PBEsol+U run on GaN4PZn2 [I-4, #82], +2% biaxial strain in the (001) plane finished: V/N = 10.3 Å3/atom
PET-OMAD-S (machine-learned potential) run on HfN2Ru [Pmma, #51] finished: V/N = 10.5 Å3/atom
LDA run on Pb4S3Te [R3m, #160] finished: V/N = 31.5 Å3/atom
vdW-DF-cx run on Au2MgSn [Fm-3m, #225] finished: V/N = 19.3 Å3/atom
HSE06 run on Heusler FeCo2In [Fm-3m] finished: V/N = 14.2 Å3/atom; vs measured: volume 11.67 Å³/atom (diffraction)
PBEsol run on KCdClBr2 [P21/m] finished: V/N = 30.2 Å3/atom
HISS run on GeS2 [I-42d], +1.5% biaxial strain in the (001) plane finished: V/N = 24.3 Å3/atom; vs measured: unstrained GeS2 (I-42d): volume 22.88 Å³/atom (diffraction)
PBEsol run on Ir2MnSc2Sn [P-3m1, #164] finished: V/N = 16.7 Å3/atom
HSE06 run on GaLuNi4 [F-43m, #216] finished: V/N = 13.2 Å3/atom
PBEsol run on Ga3P2As [P3m1] finished: V/N = 20.9 Å3/atom
LDA run on BaLaTe2 [R-3m] finished: V/N = 35.6 Å3/atom
MACE-MPA-0 (machine-learned potential) run on AgF6Ti [P-1, #2], +1% biaxial strain in the (001) plane finished: V/N = 16.5 Å3/atom; vs measured: unstrained AgF6Ti (P-1): volume 14.10 Å³/atom (diffraction)
r²SCAN run on Al2AsSb [I-42d, #122], +2.4% biaxial strain in the (001) plane finished: V/N = 26.6 Å3/atom
GFN1-xTB (tight binding) run on Ir7Ru [Fm-3m, #225] finished: V/N = 15.0 Å3/atom
r²SCAN run on CsYSnCl6 [P312] finished: V/N = 37.9 Å3/atom
PBEsol run on BrCl2K [P63/mmc, #194] finished: V/N = 39.6 Å3/atom
HSE06+D3(BJ) run on NSe2 [Im-3, #204] finished: V/N = 21.9 Å3/atom
HSE06 run on HfO4Si [I-4m2, #119] finished: V/N = 22.8 Å3/atom; vs measured: HfO4Si (I41/amd): volume 10.73 Å³/atom (diffraction)
rVV10 run on S7Se3Sn3Ti2 [P3m1, #156], +1.5% uniaxial strain along [11-20] finished: V/N = 23.2 Å3/atom
HSE06 run on BiGa2Nb4Rh4Sb [I-4, #82] finished: V/N = 18.6 Å3/atom
LDA run on SSeZn2 [P-4m2, #115], at 1.5 GPa finished: V/N = 19.7 Å3/atom
HISS run on As3Ca2Mg2PSr2 [Cm, #8] finished: V/N = 26.1 Å3/atom
LDA run on KRbMg3GeP4 [P2], +2.4% uniaxial strain along [001] finished: V/N = 24.2 Å3/atom
PBEsol run on Hg3Te4Zn [Amm2, #38], at 4 GPa finished: V/N = 30.4 Å3/atom